Formula  Symmetry  Method  Remark  Result  measured
PtCu3  Pm-3m  DFT (PBEsol)  not checked against measurements  electron-phonon coupling constant λ 0.131; transport electron-phonon coupling constant λ_tr 0.146; logarithmic average phonon energy ω_log 14.9 meV  -
LuOs2  P63/mmc  RPBE  not checked against measurements  electron-phonon coupling constant λ 1.07; transport electron-phonon coupling constant λ_tr (along a) 1.06; transport electron-phonon coupling constant λ_tr (along c) 1.03; logarithmic average phonon energy ω_log 11.2 meV  electron–phonon coupling constant = 0.59 (hexagonal Laves C14, MgZn2-type, by McMillan's formula, heat capacity with McMillan inversion)
ZrSi2-type Ge2Lu  -  r2SCAN+SOC  not checked against measurements  electron-phonon coupling constant λ 0.636; transport electron-phonon coupling constant λ_tr (along a) 0.743; transport electron-phonon coupling constant λ_tr (along b) 0.640; transport electron-phonon coupling constant λ_tr (along c) 0.715; logarithmic average phonon energy ω_log 13.4 meV  -
V2AlC MAX phase  P63/mmc  r2SCAN meta-GGA  not checked against measurements  electron-phonon coupling constant λ 0.372; transport electron-phonon coupling constant λ_tr (along a) 0.385; transport electron-phonon coupling constant λ_tr (along c) 0.364; logarithmic average phonon energy ω_log 32.3 meV  -
Rh2As  Fm-3m  RPBE  not checked against measurements  electron-phonon coupling constant λ 0.162; transport electron-phonon coupling constant λ_tr 0.160; logarithmic average phonon energy ω_log 15.9 meV  -
C49 HfSi2  -  r2SCAN+SOC  not checked against measurements  electron-phonon coupling constant λ 0.260; transport electron-phonon coupling constant λ_tr (along a) 0.260; transport electron-phonon coupling constant λ_tr (along b) 0.260; transport electron-phonon coupling constant λ_tr (along c) 0.253; logarithmic average phonon energy ω_log 23.8 meV  -
cubic Ir3V  Pm-3m  DFT (PBEsol)  not checked against measurements  electron-phonon coupling constant λ 0.276; transport electron-phonon coupling constant λ_tr 0.296; logarithmic average phonon energy ω_log 19.3 meV  -
hexagonal AlB2  P6/mmm  DFT (PBEsol)  not checked against measurements  electron-phonon coupling constant λ 0.427; transport electron-phonon coupling constant λ_tr (along a) 0.371; transport electron-phonon coupling constant λ_tr (along c) 0.473; logarithmic average phonon energy ω_log 47.8 meV  -
4H-Ag  -  RPBE  not checked against measurements  electron-phonon coupling constant λ 0.169; transport electron-phonon coupling constant λ_tr (along a) 0.154; transport electron-phonon coupling constant λ_tr (along c) 0.152; logarithmic average phonon energy ω_log 10.9 meV  Ag (Fm-3m): electron–phonon coupling constant = 0.13 (recommended thermodynamic lambda)
Cu3Au-type HfRh3  -  r2SCAN meta-GGA  not checked against measurements  electron-phonon coupling constant λ 0.375; transport electron-phonon coupling constant λ_tr 0.372; logarithmic average phonon energy ω_log 17.7 meV  -
CaCu5-type Cu5Sr  -  DFT (PBEsol)  not checked against measurements  electron-phonon coupling constant λ 0.306; transport electron-phonon coupling constant λ_tr (along a) 0.280; transport electron-phonon coupling constant λ_tr (along c) 0.346; logarithmic average phonon energy ω_log 13.9 meV  -
ScNi2Ga  Fm-3m  DFT (PBEsol)  not checked against measurements; the phonons aren't converged  electron-phonon coupling constant λ 0.438; transport electron-phonon coupling constant λ_tr 0.506; logarithmic average phonon energy ω_log 11.8 meV  -
L12 PdCu3  Pm-3m  DFT (PBEsol)  not checked against measurements  electron-phonon coupling constant λ 0.115; transport electron-phonon coupling constant λ_tr 0.118; logarithmic average phonon energy ω_log 16.6 meV  -
Ni2ScAl  Fm-3m  r2SCAN meta-GGA  not checked against measurements  electron-phonon coupling constant λ 0.310; transport electron-phonon coupling constant λ_tr 0.367; logarithmic average phonon energy ω_log 15.2 meV  -
orthorhombic B2CoW2  Immm  RPBE  not checked against measurements  electron-phonon coupling constant λ 0.320; transport electron-phonon coupling constant λ_tr (along a) 0.356; transport electron-phonon coupling constant λ_tr (along b) 0.381; transport electron-phonon coupling constant λ_tr (along c) 0.371; logarithmic average phonon energy ω_log 27.7 meV  -
hexagonal AlLuPd  P-62m  RPBE  not checked against measurements; the phonons aren't converged; the lattice has imaginary phonons at 295 K in one or more functionals  electron-phonon coupling constant λ 0.442; transport electron-phonon coupling constant λ_tr (along a) 0.457; transport electron-phonon coupling constant λ_tr (along c) 0.651; logarithmic average phonon energy ω_log 10.3 meV  -
orthorhombic Si2Zr  Cmcm  DFT (PBEsol)  not checked against measurements  electron-phonon coupling constant λ 0.198; transport electron-phonon coupling constant λ_tr (along a) 0.193; transport electron-phonon coupling constant λ_tr (along b) 0.200; transport electron-phonon coupling constant λ_tr (along c) 0.191; logarithmic average phonon energy ω_log 27.7 meV  -
L12 NbRu3  -  r2SCAN+SOC  not checked against measurements  electron-phonon coupling constant λ 0.812; transport electron-phonon coupling constant λ_tr 0.777; logarithmic average phonon energy ω_log 17.3 meV  -
orthorhombic Pd2Ta  Immm  RPBE  not checked against measurements  electron-phonon coupling constant λ 0.461; transport electron-phonon coupling constant λ_tr (along a) 0.558; transport electron-phonon coupling constant λ_tr (along b) 0.399; transport electron-phonon coupling constant λ_tr (along c) 0.394; logarithmic average phonon energy ω_log 11.2 meV  -
cubic AgAlLi2  F-43m  r2SCAN+SOC  not checked against measurements  electron-phonon coupling constant λ 0.371; transport electron-phonon coupling constant λ_tr 0.375; logarithmic average phonon energy ω_log 19.5 meV  -
orthorhombic Al2NiSc  Cmcm  r2SCAN meta-GGA  not checked against measurements  electron-phonon coupling constant λ 0.252; transport electron-phonon coupling constant λ_tr (along a) 0.252; transport electron-phonon coupling constant λ_tr (along b) 0.324; transport electron-phonon coupling constant λ_tr (along c) 0.227; logarithmic average phonon energy ω_log 23.0 meV  -
tetragonal B2V3  P4/mbm  DFT (PBEsol)  not checked against measurements  electron-phonon coupling constant λ 0.169; transport electron-phonon coupling constant λ_tr (along a) 0.172; transport electron-phonon coupling constant λ_tr (along c) 0.168; logarithmic average phonon energy ω_log 41.3 meV  -
full-Heusler Ga2LiRh  -  DFT (PBEsol)  not checked against measurements  electron-phonon coupling constant λ 0.742; transport electron-phonon coupling constant λ_tr 0.776; logarithmic average phonon energy ω_log 10.5 meV  electron–phonon coupling constant = 0.52 (polycrystal, by McMillan's formula, inverted McMillan formula from Tc and the Debye temperature)
Ti2AlC MAX phase  P63/mmc  RPBE  not checked against measurements  electron-phonon coupling constant λ 0.154; transport electron-phonon coupling constant λ_tr (along a) 0.174; transport electron-phonon coupling constant λ_tr (along c) 0.159; logarithmic average phonon energy ω_log 33.3 meV  -
CrB-type BTa  -  DFT (PBEsol)  not checked against measurements  electron-phonon coupling constant λ 0.236; transport electron-phonon coupling constant λ_tr (along a) 0.230; transport electron-phonon coupling constant λ_tr (along b) 0.237; transport electron-phonon coupling constant λ_tr (along c) 0.230; logarithmic average phonon energy ω_log 29.3 meV  -
AuCu3-type YIn3  Pm-3m  RPBE  not checked against measurements  electron-phonon coupling constant λ 0.527; transport electron-phonon coupling constant λ_tr 0.524; logarithmic average phonon energy ω_log 10.3 meV  -
orthorhombic LaPt  Cmcm  r2SCAN meta-GGA  not checked against measurements  electron-phonon coupling constant λ 0.463; transport electron-phonon coupling constant λ_tr (along a) 0.452; transport electron-phonon coupling constant λ_tr (along b) 0.454; transport electron-phonon coupling constant λ_tr (along c) 0.434; logarithmic average phonon energy ω_log 8.33 meV  -
Pd2B  Pnnm  DFT (PBEsol)  not checked against measurements  electron-phonon coupling constant λ 0.300; transport electron-phonon coupling constant λ_tr (along a) 0.313; transport electron-phonon coupling constant λ_tr (along b) 0.330; transport electron-phonon coupling constant λ_tr (along c) 0.349; logarithmic average phonon energy ω_log 14.0 meV  -
CsCl-type MgRh  Pm-3m  r2SCAN+SOC  not checked against measurements  electron-phonon coupling constant λ 0.187; transport electron-phonon coupling constant λ_tr 0.199; logarithmic average phonon energy ω_log 14.8 meV  -
SnP  I4mm  r2SCAN meta-GGA  not checked against measurements  electron-phonon coupling constant λ 0.371; transport electron-phonon coupling constant λ_tr (along a) 0.437; transport electron-phonon coupling constant λ_tr (along c) 0.367; logarithmic average phonon energy ω_log 18.0 meV  -
hcp Re  P63/mmc  RPBE  not checked against measurements; the phonons aren't converged; the lattice has imaginary phonons at 295 K in one or more functionals  electron-phonon coupling constant λ 0.725; transport electron-phonon coupling constant λ_tr (along a) 0.659; transport electron-phonon coupling constant λ_tr (along c) 0.767; logarithmic average phonon energy ω_log 14.2 meV  electron–phonon coupling constant = 0.46 (by McMillan's formula)
CsCl-type AgSc  -  RPBE  not checked against measurements  electron-phonon coupling constant λ 0.314; transport electron-phonon coupling constant λ_tr 0.367; logarithmic average phonon energy ω_log 11.1 meV  -